Computed values

Within MVS, tetragonal Bi2 Ti1(101) surface in #140 (4.5 Å slab) is found to have an E_vac − EF of 4.2 eV.
The (11-20) surface of Pd2Te3 in R-3m (6.0 Å film) was studied in HSE06, where its E_vac − EF equals 4.9 eV.
tetragonal iron disilicide(001) surface (10.2 Å slab) was studied in r²SCAN, where its E_vac − EF equals 5.6 eV. When FeSi2 (Cmce) is measured, the work function is 4.7 eV (film, ultraviolet photoelectron spectroscopy).
Within BEEF-vdW, the (100) surface of Ti5Si in Cmmm (9.8 Å film) is found to have an E_vac − EF of 4.0 eV.
tetragonal Ir3 Mg1 Nb2(101) surface in #123 (11.3 Å slab) was studied in mBEEF, where its E_vac − EF equals 4.2 eV.
Within r²SCAN, orthorhombic Ga1 In2 Mg3(010) surface in #65 (20.4 Å slab) is found to have an E_vac − EF of 3.9 eV.
orthorhombic Ag1 Zn4(001) surface in #71 (20.4 Å slab) was studied in r²SCAN, where its E_vac − EF equals 4.1 eV.
The (001) surface of MnSi2 in I4/mmm (7.3 Å film) was studied in LDA, where its E_vac − EF equals 4.7 eV.
hexagonal Cu2 Pd1 Sn2(11-20) surface in #187 (4.4 Å slab) was studied in optB88-vdW, where its E_vac − EF equals 4.6 eV.
Within AM05, tetragonal Mn3 Nb2 Ta1(110) surface in #123 (8.6 Å slab) is found to have an E_vac − EF of 4.3 eV.
Within PBEsol, orthorhombic Al5 Cu1 Pt1 Sr1(010) surface in #44 (14.6 Å slab) is found to have an E_vac − EF of 3.9 eV.
Within BEEF-vdW, cubic Al2 Cr1 Ir1(110) surface in #225 (4.2 Å slab) is found to have an E_vac − EF of 4.8 eV.